{"compound": "ZnTe", "space_group": "R-3m", "system": "neutral Te vacancy, 28-atom cell", "method": "DD-r2SCANH", "theoretical maximum gap around the Fermi energy [eV]": 2.151, "theoretical occupied-unoccupied gap [eV]": 2.151, "measured": "undoped ZnTe (F-43m): band gap = 2.26 eV"}
{"compound": "Y3Sc5N8", "space_group": "C2/m, monoclinic", "method": "DD-RSH-CAM", "theoretical maximum gap around the Fermi energy [eV]": 1.064, "theoretical occupied-unoccupied gap [eV]": 1.064}
{"compound": "GeAs2", "system": "2D sheet", "method": "r²SCAN", "theoretical maximum gap around the Fermi energy [eV]": 1.565, "theoretical occupied-unoccupied gap [eV]": 1.565}
{"compound": "Rb2NaInI4", "space_group": "P2/m", "method": "HSE06", "theoretical maximum gap around the Fermi energy [eV]": 3.498, "theoretical occupied-unoccupied gap [eV]": 3.498}
{"compound": "MgZnSiO4", "space_group": "C2/m, monoclinic", "method": "rMS-RPBEl", "theoretical maximum gap around the Fermi energy [eV]": 3.712, "theoretical occupied-unoccupied gap [eV]": 3.712}
{"compound": "In2Al3P2As3", "space_group": "Cm, monoclinic", "method": "mBEEF", "theoretical maximum gap around the Fermi energy [eV]": 1.816, "theoretical occupied-unoccupied gap [eV]": 1.816}
{"compound": "AgGeAsO5", "space_group": "C2/c, monoclinic", "system": "V_Ag^{0} defect, 32-atom supercell", "method": "HSE06", "remark": "doubtful: the run may have ended in a false, metastable or unconverged electronic or spin state", "theoretical maximum gap around the Fermi energy [eV]": 2.114, "theoretical occupied-unoccupied gap [eV]": 0.000, "maximum site-projected spin moment [μB]": 0.203}
{"compound": "RbIn5S8", "space_group": "C2/m, monoclinic", "system": "Cl_S defect (site 4 of 4), 1 of 16 replaced", "method": "PBEsol", "theoretical maximum gap around the Fermi energy [eV]": 1.304, "theoretical occupied-unoccupied gap [eV]": 0.000}
{"compound": "CuPbAsO4", "space_group": "P-1, triclinic", "system": "Cu_Pb^{0} defect, 28-atom supercell", "method": "vdW-DF-cx", "theoretical maximum gap around the Fermi energy [eV]": 2.025, "theoretical occupied-unoccupied gap [eV]": 0.000}
{"compound": "Rb2Mn3S4", "space_group": "C2/m", "system": "neutral Mn interstitial, 36-atom cell", "method": "r²SCAN", "remark": "not the ground state", "theoretical maximum gap around the Fermi energy [eV]": 0.328, "theoretical occupied-unoccupied gap [eV]": 0.050}
{"compound": "KLa2TaO6", "space_group": "R3, rhombohedral", "system": "Ba_K defect, 1 of 4 replaced", "method": "r²SCAN", "theoretical maximum gap around the Fermi energy [eV]": 3.469, "theoretical occupied-unoccupied gap [eV]": 0.351}
{"compound": "CdZn4S5", "space_group": "Cm, monoclinic", "system": "V_S^{0} defect (site 2 of 5), 30-atom supercell", "method": "evGW0@r2SCAN", "theoretical maximum gap around the Fermi energy [eV]": 3.211, "theoretical occupied-unoccupied gap [eV]": 3.211, "measured": "CdZn4S5 (alloy, F-43m): band gap = 3.25 eV (film, 190 nm, optical absorption)"}
{"compound": "SnPtS2Se2", "space_group": "C2, monoclinic", "system": "Fe_Sn defect, 1 of 4 replaced", "method": "HSE06", "theoretical maximum gap around the Fermi energy [eV]": 0.778, "theoretical occupied-unoccupied gap [eV]": 0.778, "total magnetic moment per cell [μB]": 4, "maximum site-projected spin moment [μB]": 3.554}
{"compound": "Rb6HgS4", "space_group": "P63mc, hexagonal", "method": "SCAN+rVV10", "theoretical maximum gap around the Fermi energy [eV]": 1.826, "theoretical occupied-unoccupied gap [eV]": 1.826}
{"compound": "fergusonite LaNbO4", "space_group": "C2/c, monoclinic", "method": "rev-vdW-DF2", "theoretical maximum gap around the Fermi energy [eV]": 3.864, "theoretical occupied-unoccupied gap [eV]": 3.864, "measured": "band gap = 4.35 eV (monoclinic fergusonite, powder, UV-vis diffuse reflectance)"}
{"compound": "InGa2Al2N5", "space_group": "Imm2, orthorhombic", "system": "Ga_Al^{0} defect, 30-atom supercell", "method": "HSE06", "theoretical maximum gap around the Fermi energy [eV]": 2.931, "theoretical occupied-unoccupied gap [eV]": 2.931}
{"compound": "Cd3ZnS4", "space_group": "Cc, monoclinic", "system": "V_Zn^{0} defect, 32-atom supercell", "method": "HSE06", "theoretical maximum gap around the Fermi energy [eV]": 1.732, "theoretical occupied-unoccupied gap [eV]": 0.000, "total magnetic moment per cell [μB]": 2, "maximum site-projected spin moment [μB]": 0.346}
{"compound": "RbLiBr2", "space_group": "P4/nmm, tetragonal", "system": "Te_Br defect (6-fold site), 1 of 16 replaced", "method": "r2SCAN+D3(BJ)", "remark": "doubtful: the cell's symmetry or starting geometry may have kept it from a lower structure", "theoretical maximum gap around the Fermi energy [eV]": 3.540, "theoretical occupied-unoccupied gap [eV]": 0.000}
{"compound": "Cr3Mn3O8", "space_group": "C2/m, monoclinic", "system": "V_Cr^{0} defect (site 2 of 2), 28-atom supercell", "method": "HSE06", "remark": "not the ground state", "theoretical maximum gap around the Fermi energy [eV]": 1.107, "theoretical occupied-unoccupied gap [eV]": 1.107, "total magnetic moment per cell [μB]": 40, "maximum site-projected spin moment [μB]": 4.214}
{"compound": "K3Cu3As2", "space_group": "R-3m, rhombohedral", "system": "Cu_As^{0} defect, 32-atom supercell", "method": "SCAN0", "theoretical maximum gap around the Fermi energy [eV]": 1.850, "theoretical occupied-unoccupied gap [eV]": 1.850}
{"compound": "anatase TiO2", "space_group": "I41/amd", "method": "HLE17", "theoretical maximum gap around the Fermi energy [eV]": 2.167, "theoretical occupied-unoccupied gap [eV]": 2.167, "measured": "band gap = 3.2 eV (anatase, bulk value)"}
{"compound": "YGaAl6N8", "space_group": "P-42m", "method": "PBEsol+SOC", "theoretical maximum gap around the Fermi energy [eV]": 2.602, "theoretical occupied-unoccupied gap [eV]": 2.602}
{"compound": "Al3BNP3", "space_group": "Cm, monoclinic", "method": "r2SCAN+D3(BJ)-ATM", "theoretical maximum gap around the Fermi energy [eV]": 0.572, "theoretical occupied-unoccupied gap [eV]": 0.572}
{"compound": "Zn8S3Se5", "space_group": "R3m", "system": "neutral Se vacancy (site 4 of 5), 48-atom cell", "method": "DD-r2SCANH+SOC", "theoretical maximum gap around the Fermi energy [eV]": 2.556, "theoretical occupied-unoccupied gap [eV]": 2.556}
{"compound": "Cs2HfF4Cl2", "space_group": "C2/m, monoclinic", "system": "S_Cl defect, 1 of 8 replaced", "method": "HSE12", "theoretical maximum gap around the Fermi energy [eV]": 3.582, "theoretical occupied-unoccupied gap [eV]": 2.592, "total magnetic moment per cell [μB]": 1, "maximum site-projected spin moment [μB]": 0.531}
{"compound": "IrBiS", "space_group": "Pca21, orthorhombic", "system": "Sn_Bi defect, 1 of 8 replaced", "method": "optB88-vdW", "theoretical maximum gap around the Fermi energy [eV]": 0.516, "theoretical occupied-unoccupied gap [eV]": 0.000}
{"compound": "Rb2I2Cl11F", "space_group": "Cm, monoclinic", "system": "distant dopant pair", "method": "HSE06", "remark": "doubtful: the cells may differ in a second way, such as a distortion that only some of them made, so their differences needn't come from the stated change", "theoretical maximum gap around the Fermi energy [eV]": 2.883, "theoretical occupied-unoccupied gap [eV]": 2.883}
{"compound": "LaHBr2", "space_group": "P63/mmc", "system": "neutral H vacancy, 32-atom cell", "method": "HSE06+D3(BJ)", "theoretical maximum gap around the Fermi energy [eV]": 2.915, "theoretical occupied-unoccupied gap [eV]": 1.359, "total magnetic moment per cell [μB]": 1, "maximum site-projected spin moment [μB]": 0.122}
{"compound": "B1 AlN", "system": "Te_Al defect, 1 of 27 replaced", "method": "r2SCAN-L", "theoretical maximum gap around the Fermi energy [eV]": 3.115, "theoretical occupied-unoccupied gap [eV]": 0.000, "measured": "undoped AlN (phase not stated): band gap = 6.2 eV (extrapolated to 0 K, Varshni fit)"}
{"compound": "Fr2GeP2", "space_group": "Ibam", "method": "HSE06", "theoretical maximum gap around the Fermi energy [eV]": 1.768, "theoretical occupied-unoccupied gap [eV]": 1.768}
{"compound": "SrAl4O7", "space_group": "C2/c, monoclinic", "system": "Hf_Sr defect, 1 of 4 replaced", "method": "PBE0", "remark": "doubtful: the moment doesn't fit the electron count, so bands are partly filled on this k-mesh", "theoretical maximum gap around the Fermi energy [eV]": 4.088, "theoretical occupied-unoccupied gap [eV]": 0.000, "total magnetic moment per cell [μB]": 1, "maximum site-projected spin moment [μB]": 0.420, "measured": "SrAl4O7 (C2/c): optical gap = 5.11 eV (powder, doped with 15% Dy3+, combustion synthesis, UV absorption)"}
{"compound": "CaOF", "space_group": "C2/m", "system": "N substituting for O, 1 in 8", "method": "HSE06", "theoretical maximum gap around the Fermi energy [eV]": 2.527, "theoretical occupied-unoccupied gap [eV]": 2.527, "total magnetic moment per cell [μB]": 1, "maximum site-projected spin moment [μB]": 0.380}